DFT results

We ran r2SCAN meta-GGA on ClEu$_6$NSn$_2$ (Fm-3m, No. 225) and found that its shear modulus is 29.7 GPa and its Young's modulus is 72 GPa.

When BHO (R32, No. 155) is calculated with r2SCAN meta-GGA, the net magnetic moment is 0.00 μB/atom.

When LiO$_6$TaW (P-42$_1$m, No. 113) is calculated with r2SCAN meta-GGA, the density is 7.56 g/cm³, the energy above competing phases is 8 meV/atom and the cohesive energy is 6.50 eV/atom.

We ran r2SCAN+rVV10 on Br$_5$Cs$_2$Sb (I4mm, No. 107) and found that its net magnetic moment is 0.00 μB/atom.

We ran PBEsol+DMFT at 600 K with a fixed double counting on SrLaNi4Pt6 (P6/mmm) (double counting: fixed, kelvin: 600) and found that its magnetic ions' share of the states at the poorer edge of the gap by DMFT, taken as 0 if there is no gap or a wide band sets it is 0.0 %.

We ran r2SCAN meta-GGA on Al$_3$Hf$_3$Ir$_2$Pd (P-62m, No. 189) and found that its volume is 17.0 Å³/atom.

We ran HSE06 hybrid DFT on LiScTe$_2$ (P-3m1, No. 164) and found that its calculated band gap is 1.19 eV.

In the lab, SrFe0.5Co0.5O3 (alloy, Pm-3m) shows a saturation moment per atom of 0.604 μB. We ran r2SCAN+U on CoFeO$_6$Sr$_2$ (P4$_2$/mnm, No. 136) and found that its net magnetic moment is 0.70 μB/atom.

When As$_2$HfRhY (R3m, No. 160) is calculated with HSE06 hybrid DFT, the calculated least direct gap is 0.77 eV.

When Li4FeCr3O8 (P-4m2) is calculated with r2SCAN+U, the largest atomic moment is 3.94 μB, the magnetisation is 0.00 T and the lead of parallel spins over the best other order is -90 meV per magnetic atom.

Experimentally, LiNiO2 (R-3m) has a density of 4.8 g/cm³. When LiNiO$_2$ (Pna2$_1$, No. 33) is calculated with r2SCAN+U, the density is 3.83 g/cm³ and the energy above competing phases is 167 meV/atom.

When ClCu$_4$NaO$_9$P$_2$ (P2$_1$/c, No. 14) is calculated with r2SCAN+rVV10, the largest atomic moment is 0.69 μB, the magnetisation is 0.00 T and the lead of parallel spins over the best other order is -9 meV per magnetic atom.

We ran r2SCAN+rVV10 on K$_2$Mo$_3$Te$_6$W$_3$ (P2$_1$/m, No. 11) and found that its volume is 37.7 Å³/atom.

When O$_4$SiVZn (Cmcm, No. 63) is calculated with r2SCAN+U, the formation energy is -2.45 eV/atom.

We ran r2SCAN+U on In4V3ReO14 (R-3m) and found that its density is 6.96 g/cm³.

We ran r2SCAN+rVV10 on KAuO (Cmcm) and found that its volume is 20.6 Å³/atom.

When Al$_2$Cu$_3$Mn$_4$Ni$_3$ (P-6m2, No. 187) is calculated with r2SCAN meta-GGA, the density is 6.90 g/cm³, the cohesive energy is 4.08 eV/atom and the states at Fermi level is 0.51 per eV per atom.

When Hf$_3$Si$_3$Ti$_2$ (P6$_3$/mcm, No. 193) (temperature: 1200) is calculated with PET-MAD, by classical dynamics at 300 K, the linear thermal expansion at 300 K in dynamics under a universal potential is 8.1 10⁻⁶/K.

When antiperovskite AsMg$_3$N (Pm-3m, No. 221) is calculated with diffusion Monte Carlo on cohesion (with LDA's fixed nodes), the cohesive energy by diffusion Monte Carlo is 3.31 eV per atom.

When F$_6$NaP (Fm-3m, No. 225) (start: r²SCAN) is calculated with GW (G₀W₀@r2SCAN), the calculated band gap is 13.48 eV.

In the lab, KO3 (I4/mcm) shows a formation enthalpy of -62.1 kcal/mol (298 K). We ran DFT (PBEsol) on KO3 (I4/mcm) and found that its formation energy is -0.69 eV/atom.

We ran DFT (PBE) on BaCuLaS$_3$ (Cmcm, No. 63) and found that its volume is 25.4 Å³/atom.

As measured, PdTe2 (P-3m1) has a formation enthalpy of -75.75 kJ/mol (298.15 K, solution calorimetry). When 1T-PdTe$_2$ is calculated with the RPA on formation and cohesion (on PBEsol's orbitals), the formation energy by the RPA is -0.35 eV per atom and the cohesive energy by the RPA is 2.96 eV per atom.

We ran r2SCAN meta-GGA on InNi$_4$Tm (F-43m, No. 216) (remark: 4f levels left out) and found that its calculated band gap is 0.00 eV.